Task: estimate the LDA result for monoclinic Ge4S7Te (Pm) (remark: doubtful: it includes the strain energy of another functional's geometry).
Answer: formation energy per atom -0.3 eV/atom

Task: estimate the r2SCAN result for rhombohedral Al5As2Sb3 (R-3m) (-3% biaxial strain in the (11-20) plane).
Answer: lowest zone-center optical phonon frequency (negative if imaginary) 48.01 cm^-1

Q: What does PBEsol give for Mg4STe3 (Amm2)?
A: The formation energy per atom is -0.9 eV/atom.

Q: What does r2SCAN give for tetragonal ZrAgGe2 (P4/nmm) (remark: doubtful)?
A: The N(E) within ~0.2 eV of E_F is 0.435 states/eV per atom.

Task: estimate the GFN1-xTB (tight binding) result for hexagonal SnGe (P6_3mc) (+1% uniaxial strain along [0001], other dimensions held).
Answer: E(ε) − E(0) 1.055 meV per atom and uniaxial stress (tension positive) 1.116 GPa

Measurements on Fe3Ge (Pm-3m) find a net moment of 1.65 μB/atom (by magnetisation measurements).
Q: What does LDA give for cubic Fe3Ge (Pm-3m)?
A: The net spin moment is 1.5 μB/atom.

Q: What does HISS give for rhombohedral CuAl4 (R-3m)?
A: The N(E) within ~0.2 eV of E_F is 0.296 states/eV per atom.

Task: estimate the PBEsol+DMFT result for Ti2Mo2C3 (I4/mmm).
Answer: largest persistent d-electron local moment in the paramagnet 0.122 Bohr magnetons, highest instantaneous on-site magnetic moment of the d electrons 1.718 Bohr magnetons and quasi-particle mass in units of the bare band mass 1.122

Q: What does PET-OMAD-S (machine-learned potential) give for InGaAsP (Cc)?
A: The formation energy per atom is -0.3 eV/atom.

Task: estimate the HSE06 result for orthorhombic Nb5Ni (Cmmm) (remark: without LO-TO splitting).
Answer: highest-frequency Γ mode without LO–TO splitting 251 cm^-1

Task: estimate the MACE-MPA-0 (machine-learned potential) result for hexagonal Sr3ZnMg3Si2 (P-62m).
Answer: lowest zone-center optical phonon frequency (negative if imaginary) 91.68 cm^-1

Q: What does r2SCAN give for tetragonal Ga5PSb4 (I-4)?
A: The CBM effective mass is 0.04 m_0.

Q: What does PBEsol give for tetragonal SnSi5 (I-4m2) (remark: without LO-TO splitting)?
A: The highest-frequency Γ mode without LO–TO splitting is 476 cm^-1.

Task: estimate the PET-OMAD-S (machine-learned potential) result for orthorhombic SrWO4 (Cmc2_1).
Answer: volume per atom 13 Å³/atom

Task: estimate the r2SCAN result for tetragonal MgNi2Al (P4/mmm) (+1.5% uniaxial strain along [110]).
Answer: lowest zone-center optical phonon frequency (negative if imaginary) 170.8 cm^-1

Q: What does PBEsol give for Ag2Zn2In2TeSe5 (P1)?
A: The bulk modulus B is 54 GPa.

Q: What does SevenNet-0 (machine-learned potential) give for Fe2PtPd (P4/mmm)?
A: The lowest zone-center optical phonon frequency (negative if imaginary) is 77.50 cm^-1.

Q: What does r2SCAN+D3(BJ)-ATM give for tetragonal La3O4I (P4/mmm)?
A: The lowest zone-center optical phonon frequency (negative if imaginary) is 44.61 cm^-1, the mean electronic dielectric constant ε_∞ is 4.370, the isotropically averaged refractive index n(λ → ∞) is 2.090 and the extraordinary minus ordinary refractive index is -0.146.

Q: What does HSE12 give for half-Heusler ZrRuTe?
A: The calculated energy band gap is 2.0 eV.

Q: What does PBEsol give for tetragonal WNi4 (I4/m) (+1% uniaxial strain along [100])?
A: The N(E) within ~0.2 eV of E_F is 0.918 states/eV per atom, the E(ε) − E(0) is 0.662 meV per atom and the uniaxial stress (tension positive) is 2.008 GPa.

Q: What does r2SCAN give for monoclinic SrMg3SnN4 (Cm)?
A: The volume per atom is 14 Å³/atom.

Task: estimate the r2SCAN result for trigonal Be3Hg2ZnS6 (P3m1) (-3.6% biaxial strain in the (0001) plane).
Answer: volume per atom 18 Å³/atom

Q: What does MACE-MPA-0 (machine-learned potential) give for rhombohedral In3Au3AlAs7 (R3m)?
A: The elastic constant C44 is 10.12 GPa, the Hill-averaged Poisson ratio is 0.386, the polycrystalline longitudinal elastic wave velocity v_l is 3.416 km/s, the shear sound speed (polycrystalline) is 1.472 km/s and the θ_D^el is 165.2 K.

Q: What does PBEsol give for monoclinic Cd2La2CuAgP4 (Cm) (remark: doubtful: the gap is so narrow that the bands may be inverted)?
A: The CBM effective mass is 0.28 m_0.